Simulation summary

Crystal & Space group & Case & Functional & Result & lab value \\
\hline
In$_{5}$Ag$_{3}$Ca$_{2}$ & Cmc2$_{1}$ & - & DFT (r2SCAN) & formation energy from the elements -0.35 eV/atom & - \\
Sc$_{5}$Li$_{3}$S$_{8}$ & R$\bar{3}$m & - & DFT (r2SCAN) & shear modulus G 53 GPa; modulus of elasticity 129 GPa & - \\
KSCN & Pbcm & - & hybrid DFT (HSE06) & net spin moment 0.00 μB per atom & - \\
gamma-cupric molybdate & - & - & hybrid DFT (HSE06) & volume per atom 13.1 Å3/atom & volume = 12.68 Å³/atom (diffraction) \\
VSn$_{8}$Pb$_{23}$Te$_{32}$ & Cm & - & hybrid DFT (HSE06) & calculated electronic band gap 0.36 eV & - \\
Sn$_{2}$GaNb$_{5}$ & I4/mcm & (100) facet & DFT (r2SCAN) & surface energy σ 2.01 J m-2 & - \\
USb$_{2}$O$_{6}$ & C2/m & (001) facet & r²SCAN+U+rVV10 & surface energy σ 0.29 J m-2 & - \\
ZrAg$_{2}$Br$_{6}$ & R$\bar{3}$ & - & hybrid DFT (HSE06) & calculated electronic band gap 2.94 eV & - \\
MoVCrO$_{7}$ & P$\bar{1}$ & - & r²SCANh & formation energy from the elements -2.34 eV/atom & - \\
Mg3CdZn12Te16 & I-4m2 & - & HSEsol & volume per atom 29.2 Å3/atom & - \\
Ta$_{2}$Mg$_{3}$O$_{8}$ & C2/c & - & the study of doping limits (r²SCAN, against HSE06's band edges) & E$_{CBM}$ − E$_{pin}$ for n-type doping 1.04 eV & - \\
MnBa$_{2}$Ge$_{2}$O$_{7}$ & P$\bar{4}$2$_{1}$m & - & DFT (r2SCAN) & shear modulus G 31 GPa; modulus of elasticity 83 GPa & - \\
2H-tungsten(IV) selenide & P6$_{3}$/mmc & - & the study of doping limits (r²SCAN+rVV10, against HSE06's band edges) & Fermi-level limit for hole doping, measured upward from the top of the valence band -2.03 eV; E$_{CBM}$ − E$_{pin}$ for n-type doping -1.04 eV & - \\
SrGeSe$_{2}$ & Pmc2$_{1}$ & - & r²SCANh & net spin moment 0.00 μB per atom & - \\
Gd3Cu2ZnSb4 & I-42d & - & DFT (r2SCAN) & bulk modulus B 75 GPa & - \\
Zr$_{4}$GaN$_{3}$ & P6$_{3}$/mmc & (10$\bar{1}$2) facet & DFT (PBEsol) & E$_{vac}$ − E$_{F}$ 3.09 eV & - \\